Computed values

Calculations on MoTe4V (space group P-6m2, no. 187) (-4.5% uniaxial strain along [1-100], other dimensions held) with rVV10 (remark: without LO-TO splitting) yield a maximum zone-center phonon frequency (no LO-TO splitting) of 289 cm-1.
Calculations on Ti6In2N (space group P-3m1) with PET-OMat-S (machine-learned potential) (remark: doubtful: the cell is unstable against strain in DFT) yield a c44 of 56.90 GPa, a Poisson's ratio (Voigt–Reuss–Hill average) of 0.285, an aggregate compressional wave velocity VP of 5.674 km/s, an isotropic aggregate VS of 3.110 km/s and a Debye temperature derived from elastic moduli of 406.5 K.
Calculations on wolframite-type NiMoO4 (space group P2/c) (-3% biaxial strain in the (001) plane, other dimensions held) with DFT-HSE06 (remark: not the ground state) yield a softest optical mode frequency at q = 0 (negative if unstable) of 118.2 cm-1.
Calculations on CaP2Ru2 (space group I4/mmm, no. 139) (on the lattice of CaCo2P2) with DFT-HSE06 (remark: without LO-TO splitting) yield a maximum zone-center phonon frequency (no LO-TO splitting) of 492 cm-1.
Calculations on hcp strontium (space group P6_3/mmc, no. 194) with DFT-HSE06 yield a density of states within about 0.2 eV of the Fermi energy of 0.992 states/eV per atom and a mean Fermi velocity ⟨vF⟩ of 4.354 10⁵ m/s.
With PET-MAD-S 1.6 (machine-learned potential), we obtain for CaMg2P2 (space group P-3m1, no. 164) a κl,avg (300 K) of 7.909 W/(m·K), a lattice thermal conductivity κ⊥ (normal to c) at 300 K of 8.511 W/(m·K), a lattice thermal conductivity κL along c at 300 K of 6.706 W/(m·K) and an orientation-averaged phonon thermal conductivity at 300 K for isotopically pure material of 8.114 W/(m·K).
Calculations on Al3LaPt4 (space group R-3m, no. 166) (+1.5% biaxial strain in the (11-20) plane) with DFT-PBEsol yield a density of states within about 0.2 eV of the Fermi energy of 0.283 states/eV per atom, an elastic strain energy of 4.962 meV per atom and an avg. in-plane stress (+ = tension) of 2.997 GPa.
Calculations on half-Heusler PtSbSc (-1% biaxial strain in the (110) plane) with SCAN+rVV10 yield a calculated band gap of 0.80 eV.
As measured, unstrained SiC (cubic, F-43m) has a smallest direct gap of 6.0 eV (300 K). With PBEsol+D3, we obtain for 8H-SiC (space group P63mc) (+1% biaxial strain in the (0001) plane) a calculated Eg (direct) of 2.739 eV.
With DFT-PBEsol, we obtain for Be4CdSSe4 (space group Imm2, no. 44) an ε(0) of 8.6.
Calculations on BiGaGe2Se5 (space group Cm, no. 8) with evGW0@r2SCAN yield a calculated band gap of 0.97 eV.
Calculations on As2In3N (space group P3m1, no. 156) (-1.5% uniaxial strain along [0001]) with DFT-HSE06 yield a density of states within about 0.2 eV of the Fermi energy of 0.080 states/eV per atom.
With DFT (LDA), we obtain for Ag2S2SeSiTeZn (space group Cm, no. 8) a highest Γ-point phonon frequency of the simulation cell of 451.6 cm-1.
Calculations on Sc3FeO (space group Pm-3m) (-1% biaxial strain in the (111) plane) with DFT-PBEsol yield a mean atomic volume of 15.5 A^3/atom.
Calculations on BaCa2LaPt (space group P4/mmm, no. 123) (on the lattice of BaSrCa2Pt) with DFT-PBEsol yield an ab-plane electron-phonon resistivity at 300 K of 51.10 μΩ-cm, a ρph(300 K) along c of 43.18 μΩ-cm, an electron-phonon mass enhancement parameter λ of 0.287 and an electronic MFP λe (T = 300 K) of 6.273 nm.
With HLE17, we obtain for L12 GeNi3 (space group Pm-3m, no. 221) a calculated band gap of 0.00 eV.
With r2SCAN+rVV10, we obtain for CuGe3NiO8 (space group Cm, no. 8) (-0.75% biaxial strain in the (100) plane) a maximum local spin moment of 1.673 Bohr magnetons, an elastic strain energy of 1.616 meV per atom and an avg. in-plane stress (+ = tension) of -3.412 GPa.
Calculations on La3RuZn2 (space group P4/mmm, no. 123) with DFT-HSE06 yield a mean atomic volume of 25.5 A^3/atom.
With DFT-PBEsol, we obtain for Au2MgSiTe4 (space group I-4, no. 82) an a-axis lattice constant of 6.199 Å, a lattice constant c of 12.45 Å, a density of 6.642 g/cm3 and a mean nearest-neighbour distance of 2.623 Å.
Calculations on CoFe3Pd2 (space group P4/mmm, no. 123) with PBEsol+DMFT yield a long-time d-shell moment in the paramagnet (maximum over sites) of 2.738 Bohr magnetons and a largest unscreened (instantaneous) d-shell local moment of 2.897 Bohr magnetons.
With DFT-PBEsol, we obtain for MgAgAs-type LuNiSb (at 4 GPa) (remark: without LO-TO splitting) a maximum zone-center phonon frequency (no LO-TO splitting) of 210 cm-1.
When TiS3 (P21/m) is measured, the optical gap is 1.0 eV (rounded literature value). With DFT (LDA), we obtain for TiS3 (titanium trisulphide) (space group P2_1/m, no. 11) a calculated band gap of 0.00 eV.
Calculations on Br4CsGeRb (space group I4mm, no. 107) (-1% biaxial strain in the (110) plane) with DFT-PBEsol yield an elastic strain energy of 0.693 meV per atom and an avg. in-plane stress (+ = tension) of -0.309 GPa.
Calculations on Ga2PoS4 (space group I4/m, no. 87) (+2.4% biaxial strain in the (001) plane) with r2SCAN+rVV10 yield a calculated Eg (direct) of 2.306 eV.
Calculations on AsGaInSb (space group Pmm2, no. 25) (-4.5% uniaxial strain along [100], other dimensions held) with DFT-PBEsol yield a softest optical mode frequency at q = 0 (negative if unstable) of 22.33 cm-1.
With HISS, we obtain for CdPt2Sc (space group I-4m2, no. 119) (on the lattice of ScPt2In) a density of states within about 0.2 eV of the Fermi energy of 0.296 states/eV per atom and a mean Fermi velocity ⟨vF⟩ of 6.978 10⁵ m/s.
With PET-OMAD-S (machine-learned potential), we obtain for AgLiSc2Te4 (space group I-4, no. 82) a Voigt–Reuss–Hill shear modulus of 7.07 GPa, a Young's modulus (Voigt–Reuss–Hill average) of 19.82 GPa, a c11 of 40.60 GPa, a c12 of 30.06 GPa, a c13 of 30.48 GPa and a c33 of 40.29 GPa.
With rVV10, we obtain for Pt2S2Se4Zr (space group P3m1, no. 156) an enthalpy of formation of -0.75 eV per atom.
Calculations on MgO2Sr (space group P4/nmm, no. 129) with rigid-ion Morse (force field) (remark: without LO-TO splitting) yield a maximum zone-center phonon frequency (no LO-TO splitting) of 675 cm-1.
Calculations on Al3Ni2 (space group Immm) (+1% biaxial strain in the (100) plane) with DFT-r2SCAN yield a distance from Al to its farthest first-shell neighbor of 3.129 Å and a strain component in the direction normal to (100) of -0.903 %.
Calculations on C2VW (space group Amm2, no. 38) with DFT-r2SCAN yield a density of 10.91 g/cm3, a mean nearest-neighbour distance of 2.140 Å, an a-axis lattice constant of 2.884 Å, a unit cell dimension b of 5.493 Å, a lattice constant c of 9.943 Å and a mean distance between the vanadium site and the 6 closest atoms of 2.146 Å.
Calculations on Cl6SnZr (space group R-3, no. 148) with DFT-PBEsol yield a calculated Eg (direct) of 2.232 eV.